Calculated properties

r²SCAN+U run on Pb2CoWO6 [C2/m] finished: largest atomic moment = 2.64 μB, magnetisation = 0.00 T, lead of parallel spins over the best other order = -7 meV per magnetic atom
HSE run on LaMn3Rh4O12 (lanthanum manganese rhodium oxide) [R-3] finished: largest atomic moment = 3.32 μB, magnetisation = 0.00 T, lead of parallel spins over the best other order = -11.6 meV per magnetic atom
r²SCAN+rVV10 run on CePdBi [F-43m] (remark: the magnetic order is undecided) finished: largest atomic moment = 0.98 μB, magnetisation = 0.00 T, lead of parallel spins over the best other order = 0.0 meV per magnetic atom
r²SCANh run on ilmenite-type manganese metastannate [R-3] finished: largest atomic moment = 4.20 μB, magnetisation = 0.00 T, lead of parallel spins over the best other order = -15 meV per magnetic atom
r²SCAN+U run on Sr4Ca3Co4Ge(PO4)8 [P1] finished: largest atomic moment = 2.60 μB, magnetisation = 0.00 T, lead of parallel spins over the best other order = -2 meV per magnetic atom
r²SCAN run on Fe3Ir8 intermetallic [C2/m] finished: largest atomic moment = 3.17 μB, magnetisation = 0.25 T, size of the spin polarisation at Fermi level = 10 %, lead of parallel spins over the best other order = -32 meV per magnetic atom
r²SCAN+rVV10 run on ilmenite-type MgMnO3 finished: largest atomic moment = 2.49 μB, magnetisation = 0.00 T, lead of parallel spins over the best other order = -2 meV per magnetic atom; vs measured: ordered moment = 2.527 μB (for Mn, 3 K, powder neutron diffraction)
r²SCAN run on Hf3Cu4 intermetallic [I4/mmm] (remark: the magnetic order is undecided) finished: largest atomic moment = 0.13 μB, magnetisation = 0.03 T, size of the spin polarisation at Fermi level = 2 %
r²SCAN run on Lu3Co2Cd intermetallic [P4/mmm] finished: largest atomic moment = 1.34 μB, magnetisation = 0.00 T, size of the spin polarisation at Fermi level = 0.00 %, lead of parallel spins over the best other order = -11 meV per magnetic atom
r²SCAN run on LaZnTl intermetallic [P63/mmc] finished: largest atomic moment = 0.06 μB, magnetisation = 0.02 T, size of the spin polarisation at Fermi level = 2 %
PBE0 run on Be15FeO16 (beryllium iron oxide) [Cm] (remark: the magnetic order is undecided) finished: largest atomic moment = 3.21 μB, magnetisation = 0.20 T, lead of parallel spins over the best other order = 0.0 meV per magnetic atom
r²SCAN+U run on CsFeMo2O8 (cesium iron molybdenum oxide) [P-3m1] (remark: the magnetic order is undecided) finished: largest atomic moment = 4.05 μB, magnetisation = 0.00 T, lead of parallel spins over the best other order = 0.0 meV per magnetic atom
r²SCAN run on ScHfN2 (scandium hafnium nitride) [P63/mmc] (remark: the magnetic order is undecided) finished: largest atomic moment = 0.06 μB, magnetisation = 0.05 T, size of the spin polarisation at Fermi level = 21 %
r²SCAN run on MgNi4O8 (magnesium nickel oxide) [R-3m] finished: largest atomic moment = 1.67 μB, magnetisation = 0.00 T, lead of parallel spins over the best other order = -9 meV per magnetic atom
r²SCAN run on Ba2CrN3 (barium chromium nitride) [Cmce] finished: largest atomic moment = 0.58 μB, magnetisation = 0.00 T, size of the spin polarisation at Fermi level = 0.00 %, lead of parallel spins over the best other order = -5 meV per magnetic atom
r²SCAN run on Y4Te2Se [R-3m] (remark: the magnetic order is undecided) finished: largest atomic moment = 0.26 μB, magnetisation = 0.00 T, size of the spin polarisation at Fermi level = 0.00 %, lead of parallel spins over the best other order = -3 meV per magnetic atom